Simulation summary

According to DFT-r2SCAN, Ga3V4Nb [Im-3m, no. 229] has a largest atomic magnetic moment of 1.99 μB, a spontaneous magnetization of 0.00 T, an absolute DOS spin polarization at EF of 0.00 % and a ferromagnetic stabilization energy relative to the lowest competing magnetic order of -199 meV per magnetic atom.

According to r²SCAN+U+rVV10, VLaF7 [C2/c, no. 15] (remark: the magnetic order is undecided) has a magnetic moment per atom of 0.11 Bohr magnetons per atom.

According to DFT-r2SCAN, Al5Fe2Ge3 [Amm2, no. 38] has a largest atomic magnetic moment of 1.13 μB, a spontaneous magnetization of 0.00 T, an absolute DOS spin polarization at EF of 14 % and a ferromagnetic stabilization energy relative to the lowest competing magnetic order of -512 meV per magnetic atom.

At the DFT-PBEsol level, the (1 0 0) Pd3CoS4 surface [P42/m, no. 84] shows a work function of 5.05 eV.

According to r²SCAN+rVV10, MnTiTe2 [P63/mmc] has a calculated density of 6.40 g/cm³ and a cohesive energy per atom of 3.94 eV/atom.

At the r²SCAN+U level, Fe4Mn2O9 [C2/c, no. 15] shows a magnetic moment per atom of 0.00 Bohr magnetons per atom.

According to DFT-r2SCAN, PtZn3O5 [Pmn21, no. 31] has a ΔEf of -1.30 eV/atom.

At the r²SCAN+D4 level, As2PoTe2 [R-3m, no. 166] shows a ΔEf of 0.06 eV/atom.

According to DFT-r2SCAN, K3TlAg4F16 [P422] has an atomic volume of 15.5 Å³ per atom.

Experiment gives V2O5 (Pmmn) a formation enthalpy of -1550 kJ/mol (298 K, Kubaschewski thermochemical tables). According to r²SCAN+U+rVV10, V2O5 [P21/m, no. 11] has a ΔEf of -2.20 eV/atom.

At the DFT-r2SCAN level, GeMo2N4 [Pmn21, no. 31] shows a calculated VBM–CBM gap of 0.00 eV.

At the DFT-r2SCAN level, the (213) surface of Ag2BeSiO4 [I-4] (remark: may be polar) shows a surface formation energy of 0.91 J m-2.

At the DFT-r2SCAN level, alpha-Mg2C3 shows a shear modulus μ of 49 GPa and a Young's modulus (Y) of 127 GPa.

According to DFT-r2SCAN, Sc5Ge2 [Ibam, no. 72] (remark: the magnetic order is undecided) has a largest atomic magnetic moment of 0.35 μB, a spontaneous magnetization of 0.00 T, an absolute DOS spin polarization at EF of 0.00 % and a ferromagnetic stabilization energy relative to the lowest competing magnetic order of -2 meV per magnetic atom.

At the DFT-r2SCAN level, VTiLaO6 [P-1, no. 2] shows a calculated density of 4.37 g/cm³, an energy relative to competing phases of 101 meV/atom and a cohesive energy per atom of 6.57 eV/atom.

As measured, SnO2 (rutile, P42/mnm) has a formation enthalpy of -138.8 kcal/mol. At the r²SCAN+U+rVV10 level, alpha-PbO2-type SnO2 [Pbcn, no. 60] (spin-paired calculation) shows a ΔEf of -1.98 eV/atom.